[r2SCAN] CaLaIrCu (Amm2), 193Ir Mössbauer spectrum: Ir Mössbauer isomer shift with respect to iridium metal = 2.29 mm/s
[r²SCAN + SOC] Ni₃VS₄ (#215): orbital magnetic moment of nickel with spins along the a axis = 0.052 Bohr magnetons, orbital magnetic moment of vanadium with spins along the a axis = -0.003 Bohr magnetons
[r2SCAN] SrRuO₃ (SRO) (#63): band-gap shift per unit pressure = -0.5 meV/GPa, calculated bandgap volume deformation potential α_V = 0.08 eV, calculated derivative of the smallest direct gap with respect to ln V = 0.00 eV, volume dependence of the magnetic moment, ∂ln m/∂ln V = 0.57, inverse volume compressibility = 165 GPa [experiment: SrRuO3 (orthorhombic perovskite, Pnma): bulk modulus = 192 GPa (powder, 300 K, high-pressure XRD equation of state)]
[r2SCAN] PbRuF₆ (#2): Curie–Weiss temperature = 3.0 K
[r2SCAN] Mg2NiRhSb2 (Ibam): reflectivity (450 nm) = 35 %, reflectivity (550 nm) = 32 %, reflectivity (633 nm) = 31 %, reflectivity (650 nm) = 31 %
[r2SCAN] ordered Fe₂NiGe₀.₅Si₀.₅ (#115): unscreened Drude plasma frequency ħω_p = 5.97 eV, energy of the lowest plasmon mode = 18.19 eV, localised surface plasmon Q factor (−ε_1/ε_2) for 633 nm light = 0.03, total solar absorptance of an opaque surface = 42 %, visible light transmittance of a 10 nm film = 27 %, hyperbolic bandwidth = 0.00 eV
[r²SCAN+rVV10] K₂H₂Po (#15): electron effective mass m* = 0.96 m_0
[r2SCAN] Y3Zn2Si4 (C2/m): mean atoms-in-molecules (AIM) basin volume for Y = 16.0 Å3, mean atoms-in-molecules (AIM) basin volume for Zn = 18.1 Å3, mean atoms-in-molecules (AIM) basin volume for Si = 22.1 Å3
[r2SCAN] Zr₆MnAg (#139): mean atoms-in-molecules (AIM) charge on Zr = 0.38 e, mean atoms-in-molecules (AIM) charge on Mn = -0.91 e, mean atoms-in-molecules (AIM) charge on Ag = -1.38 e
[r2SCAN] Y₃Pt₂Ag (#65): compression modulus = 103 GPa
[r2SCAN] RbK2InI4 (P2/m): r²SCAN energy gap without spin-orbit interaction = 3.28 eV
[r2SCAN] Y₅Zr₃Ni₁₆As₁₂ (#189): mean atoms-in-molecules (AIM) basin volume for Y = 14.7 Å3, mean atoms-in-molecules (AIM) basin volume for Zr = 13.1 Å3, mean atoms-in-molecules (AIM) basin volume for Ni = 13.0 Å3, mean atoms-in-molecules (AIM) basin volume for As = 18.7 Å3
[r2SCAN] Ti2MnFeIr2Al2 (P-4m2): interband ε_2 at 3 eV = 23, interband ε_2 at 5 eV = 11
[r2SCAN] Sc₂AlSi₂ (#71): E_form = -0.7 eV per atom
[r²SCAN+rVV10] NaMnBi (#129): Mn 3d electron count per atom (filled states) = 5.5, occupied Mn 3d band centre relative to the VBM = -3.34 eV, Bi 6s electron count per atom (filled states) = 1.8, occupied Bi 6s band centre relative to the VBM = -10.75 eV, Bi 6p electron count per atom (filled states) = 4.4, occupied Bi 6p band centre relative to the VBM = -2.16 eV
[r2SCAN] HgPdIr₂O₆ (#65): DOS(E_F) (with SOC) = 0.30 per eV per atom
[r2SCAN] FePt6Cu5 (Immm): C44 = 100 GPa, C55 = 106 GPa, C66 = 100 GPa
[HSE06] Rb₃CaV₂F₉ (#164): calculated smallest valence-to-conduction band separation at the same k-point = 3.86 eV
[r2SCAN] K₄Rh₃IrSe₈ (#166): E_form = -0.8 eV per atom
[r2SCAN] BaAu₁₁Al (#12): magnitude of the Al quadrupole coupling constant = 10.6 MHz, highest NQR transition frequency for Al = 3.16 MHz
[r2SCAN] K₂ScIO₆ (#166): E_form = -1.8 eV per atom
[r²SCAN shifted to the HSE06 gap] Sr₂FeN₂ (#2): refractive index (589 nm, 43° from c) = 2.72, refractive index at 589 nm for light polarized at 32° to a = 2.92, index of refraction at 11° to the b-axis for a wavelength of 589 nm = 3.40
[r²SCAN+U+rVV10] Fe(BF₄)₂ (iron(II) tetrafluoroborate) (#12): C11 = 36.4 GPa, C12 = 12.0 GPa, C13 = 19.9 GPa, C22 = 20.8 GPa, C23 = 22.9 GPa, C33 = 92.6 GPa
[HSE06] Na₂Ag₂PuTe₄ (#12): calculated electronic band gap = 0.0 eV